With r²SCAN, we obtain for WSi2O7 in #51 a density of 3.75 g/cm³, an energy above competing phases of 45 meV/atom and a cohesive energy of 6.41 eV/atom.
With r²SCAN, we obtain for γ-dicalcium silicate in #62 an energy of formation of -3.33 eV/atom. Experimentally, it has a formation enthalpy of -2312.6 kJ/mol (γ, 298 K).
Calculations on SnGe12Si4 in #227 with HSE yield an energy of formation of 0.07 eV/atom.
With r²SCAN, we obtain for FrSm63 in Fm-3m (remark: 4f moments left out) a net moment of 0.00 μB/atom.
Calculations on MnCo10Al9 in #87 with r²SCAN yield an energy of formation of -0.49 eV/atom.
Calculations on TaNiAs in #62 with r²SCAN yield a bulk modulus of 208 GPa.
Calculations on Sr2Al8C7 in R-3m with HSE yield a calculated band gap of 1.21 eV.
With r²SCAN, we obtain for Ta2GeB3 in Cmcm a volume of 10.8 Å³/atom.
With r2SCAN+rVV10, we obtain for NaCaHO in #11 an energy of formation of -1.77 eV/atom.
Calculations on Ni3Ga3Ge2(0001) in #160 (without spin polarization) with r²SCAN yield a surface energy of 1.18 J/m2.
With r²SCAN, we obtain for FeNiB in #69 a bulk modulus of 246 GPa.
Calculations on Li7MgSi8O7N9 in P1 with r2SCAN+rVV10 yield an energy of formation of -1.97 eV/atom.
With r²SCAN, we obtain for Li12Mg3Hf2Zr7N18(021) in #12 (remark: may be polar) a surface energy of 1.93 J/m2.
With r²SCAN, we obtain for AlTaO4 in P2/c a volume of 10.0 Å³/atom. Experiment gives AlTaO4 (C2/m) a volume of 11.73 Å³/atom (diffraction).
Calculations on Zn8In3Ga5O20 in #160 with r²SCAN yield a bulk modulus of 172 GPa.
With r2SCAN with spin-orbit coupling, we obtain for W12Po2Se11S11 in #143 a spin splitting at the valence edge in r2SCAN of 0.000 meV, a linear coefficient of the valence edge's spin splitting in r2SCAN of 0.00 eV Å, a share of Rashba's pattern in the valence edge's spins in r2SCAN of 0.00 %, a spin splitting at the conduction edge in r2SCAN of 0.000 meV and a linear coefficient of the conduction edge's spin splitting in r2SCAN of 0.03 eV Å.